Simulation summary

With BLYP, we obtain for Rb2AuCl (space group R-3m) a hole mass (harmonic mean over directions) of 3.148 m_e. With r²SCAN, we obtain for Nb9Fe2Ru (space group C2/m) (+1% biaxial strain in the (001) plane) a longest distance from Ru to its first shell of neighbours of 2.792 Å and a strain normal to the (001) plane of -1.003 %. Calculations on Zn2CoSn (space group #194) with MACE-MPA-0 (machine-learned potential) yield a shear modulus (Hill average) of 34.88 GPa, a Young's modulus (Hill average) of 94.49 GPa, an elastic constant C11 of 179.5 GPa, an elastic constant C12 of 122.8 GPa, an elastic constant C13 of 58.30 GPa and an elastic constant C33 of 156.5 GPa. Calculations on Ga2Al4N3P3 (space group #8) with HSE06 yield a computed band gap of 1.03 eV. Calculations on B20 PtAl (space group P213) with r²SCAN+rVV10 yield a formation energy of -1.09 eV per atom. In the lab, PtAl (P213) shows a formation enthalpy of -199.9 kJ/mol, or -1.036 eV/atom (quoted from the de Boer and Pretorius compilations). Calculations on Rb2OsO2F4 (space group #12) (strained +1.5% in shear between [010] and [100]) with r²SCAN yield a computed band gap of 1.65 eV. Calculations on delafossite AgAlO2 (space group R-3m) (at 3 GPa) with r²SCAN (remark: without LO-TO splitting) yield a highest zone-center phonon frequency of 727 cm⁻¹. Experiment gives AgAlO2 (3-layer polytype, R-3m) at ambient pressure a highest zone-centre phonon of 711 cm⁻¹ (powder, Raman). With MACE-MPA-0 (machine-learned potential), we obtain for In4PAsSb2 (space group #121) a volume of 32.0 Å³ per atom.